First-principles data

Crystal & Symmetry & System & Method & Remark & Volume [Å³ per atom] & experiment \\
\hline
RbSnInBr₆ & P312 & - & HSE06 & - & 40 & - \\
Pd2Ag3 & R-3m & - & HSE06 & - & 16 & - \\
kutnahorite (CaMnC₂O₆) & - & - & r2SCAN+rVV10 & - & 11 & - \\
CaMgAsCl & R3̄m & - & rVV10 & - & 25 & - \\
RuRh3Ga4 & P4/mmm & - & AM05 & - & 13 & - \\
Cd₃Hg₂SeTe₄ & I4̄m2 & - & r2SCAN & - & 34 & - \\
CdSn₂ZnTe₄ & C2/m & - & HSE06 & - & 29 & - \\
ordered Mg₀.₇₅Zn₀.₂₅O & P3m1 & +2% uniaxial strain along [0001] & PBEsol & - & 12 & - \\
SiH₃I & Pmn2₁ & - & r2SCAN+D3(BJ) & - & 20 & SiH3I (P21/c): volume = 19.59 Å³/atom (diffraction) \\
La₂Sc & Cmcm & - & PBEsol & - & 31 & - \\
LiMgLaPd2 & F222 & - & optB88-vdW & - & 21 & - \\
Mg₂Cd₂HgTe₅ & R3m & at 4.5 GPa & PBEsol & - & 31 & - \\
ErFe₂Si₂ & I4/mmm & - & SevenNet-l3i5 (machine-learned potential) & - & 15 & - \\
KSrMg₄ & F4̄3m & - & MS0 & - & 33 & - \\
PbSnSSe & R3m & at 0.5 GPa & CAM-B3LYP & doubtful: it relaxed to a cell whose proportions differ from the given one's by over 8% & 29 & - \\
WSi₅C₆ & P3m1 & - & GFN1-xTB (tight binding) & - & 12 & - \\
ZnCP₂ & R3̄m & - & LAK & - & 19 & - \\
AlGaS₃ & Cc & - & BEEF-vdW & - & 23 & - \\
BeMgGe2As4 & I-42m & - & r2SCAN & - & 22 & - \\
Sc₆BiSbPS₃ & C2 & - & r2SCAN & - & 21 & - \\
Ta₂CoRu₅ & I4/mmm & - & HISS & - & 14 & - \\
Ca2PF & Pmmn & +3% biaxial strain in the (001) plane & HSE06 & - & 22 & - \\
Ir₂Cu₂Ni & C2/m & - & r2SCAN & - & 13 & - \\
CsLiCl2 & P4/nmm & - & r2SCAN & - & 28 & - \\
EuVNiAs₂ & I4̄m2 & - & N12 & - & 17 & - \\
Li₃CoO₄ & Cmmm & - & HSE06 & not the ground state & 8 & - \\
Sc₅Nb₂O₁₂ & C2/m & -0.5% biaxial strain in the (100) plane & r2SCAN & - & 12 & - \\
Y2PdAg & P4/mmm & -1% biaxial strain in the (110) plane & optPBE-vdW & - & 23 & - \\
ZrRh₂Ni & P4/mmm & - & r2SCAN+rVV10 & - & 14 & - \\
LaNiO₄ & P1̄ & +2% uniaxial strain along [001] & HSE06 & - & 13 & - \\
GaAs & - & - & PBEsol & - & 23 & volume = 22.59 Å³/atom (diffraction) \\
NbRh₂Hg & I4/mmm & -2% biaxial strain in the (001) plane & HSE06 & - & 15 & - \\